Simulation summary

We ran PET-OMAD-S (machine-learned potential) on a 2D sheet of Sc₃SbTe₆ and found that its enthalpy of formation is -0.91 eV/atom.
When WMoSeTe3 in Imm2 is calculated with optB88-vdW, the enthalpy of formation is -0.23 eV/atom.
We ran PET-OMat-S (machine-learned potential) on hexagonal Ge₃C in P6̄m2, #187 and found that its enthalpy of formation is 0.56 eV/atom.
When α-gallia in R3̄c, #167 is calculated with DFT-PBEsol, the enthalpy of formation is -1.96 eV/atom. As measured, Ga2O3 (C2/m) has a formation enthalpy of -2.2455 eV/atom (298 K).
When In2GaAl2As5 in Cm is calculated with PET-MAD-S 1.6 (machine-learned potential), the enthalpy of formation is -0.48 eV/atom.
When cubic MgSc₂N₂F₂ in F4̄3m, #216 is calculated with DFT-PBE, the enthalpy of formation is -2.22 eV/atom.
We ran PW91 on rhombohedral LaCuNCl in R3m, #160 and found that its enthalpy of formation is -1.19 eV/atom.
When orthorhombic K₂Au₈Sn₃Ge in Fmm2, #42 is calculated with PET-OMAD-S (machine-learned potential), the enthalpy of formation is -0.20 eV/atom.
When hexagonal VPBr in P6₃mc, #186 is calculated with PET-OMat-S (machine-learned potential) (remark: doubtful: it includes the strain energy of another functional's geometry), the enthalpy of formation is -0.40 eV/atom.
When monoclinic CsAlS₂ in C2/c, #15 is calculated with SevenNet-l3i5 (machine-learned potential), the enthalpy of formation is -1.36 eV/atom.
We ran PBE+D4 on a sheet of BiSb3Te6 in Cm (1 layer) (remark: doubtful: it includes the strain energy of another functional's geometry) and found that its enthalpy of formation is -0.07 eV/atom.
We ran DFT-PBEsol on tetragonal strontium titanium oxide and found that its enthalpy of formation is -3.28 eV/atom. Measurements on SrTiO3 (perovskite, Pm-3m) find a formation enthalpy of -1653 kJ/mol (galvanic cell measurements).
We ran DFT-PBE on LaScSi in I4/mmm and found that its enthalpy of formation is -0.62 eV/atom.
When a 2D sheet of orthorhombic WMoSe₄ in Pmmn, #59 (1 ML) is calculated with WC (remark: doubtful: it includes the strain energy of another functional's geometry), the enthalpy of formation is -0.65 eV/atom.
We ran DFT-r2SCAN on monoclinic CoNiSi₄ in C2/m, #12 (remark: doubtful: it includes the strain energy of another functional's geometry) and found that its enthalpy of formation is -0.43 eV/atom.
When monoclinic SnGeTe₃ in P2₁/c, #14 is calculated with rVV10, the enthalpy of formation is -0.10 eV/atom.
We ran DFT-PBEsol on a 2D sheet of HfSn₂Te₆ and found that its enthalpy of formation is -0.27 eV/atom.
When Cd4SnSiO8 in F-43m is calculated with DFT-PBEsol, the enthalpy of formation is -1.52 eV/atom.
We ran r2SCAN+D4 on In3NP2 in P3m1 and found that its enthalpy of formation is -0.12 eV/atom.
We ran optB88-vdW on monoclinic HfTaSe₃Te in Pm, #6 (remark: doubtful: it includes the strain energy of another functional's geometry) and found that its enthalpy of formation is -0.99 eV/atom.
When monoclinic Li₂PdPt₂SN₈ in C2/m, #12 is calculated with PET-MAD-S 1.6 (machine-learned potential), the enthalpy of formation is 0.71 eV/atom.
We ran vdW-DF-C09 on C40 niobium disilicide (remark: doubtful: it includes the strain energy of another functional's geometry) and found that its enthalpy of formation is -0.62 eV/atom. In experiments on it, the formation enthalpy is -138.1 kJ/mol, or -0.4771 eV/atom (hexagonal, 298 K).
We ran DFT (LDA) on rhombohedral Sc₂In₂Al₃GaO₁₂ in R3, #146 (remark: doubtful: it includes the strain energy of another functional's geometry) and found that its enthalpy of formation is -2.94 eV/atom.
We ran DFT (LDA) on In3P2As in P3m1 and found that its enthalpy of formation is -0.21 eV/atom.
We ran PET-OMat-S (machine-learned potential) on tetragonal MnNiZn₂ in P4/mmm, #123 and found that its enthalpy of formation is -0.11 eV/atom.
When a 2D sheet of SnGeTeSe is calculated with DFT-r2SCAN (remark: doubtful: it includes the strain energy of another functional's geometry), the enthalpy of formation is -0.12 eV/atom.
We ran DFT-PBEsol on Sc3InAlN5 in Imm2 and found that its enthalpy of formation is -1.41 eV/atom.
When orthorhombic TiVWN₃ in Amm2, #38 is calculated with DFT (LDA) (remark: doubtful: it includes the strain energy of another functional's geometry), the enthalpy of formation is -1.66 eV/atom.
We ran optB86b-vdW on tetragonal lead difluoride in P4₁2₁2, #92 (remark: doubtful: it includes the strain energy of another functional's geometry) and found that its enthalpy of formation is -2.43 eV/atom. Experiment gives PbF2 (phase not stated) a formation enthalpy of -664 kJ/mol, or -2.294 eV/atom (298 K).
We ran DFT-PBE on cubic In₂PAs in P2₁3, #198 and found that its enthalpy of formation is -0.11 eV/atom.
When antifluorite potassium chloroplatinate in Fm3̄m, #225 is calculated with PET-OMat-S (machine-learned potential), the enthalpy of formation is -1.41 eV/atom. Experimentally, it has a formation enthalpy of -296 kcal/mol.
We ran PBE+D3(BJ) on monoclinic Sb₂SeTe₂ in Pm, #6 and found that its enthalpy of formation is -0.17 eV/atom.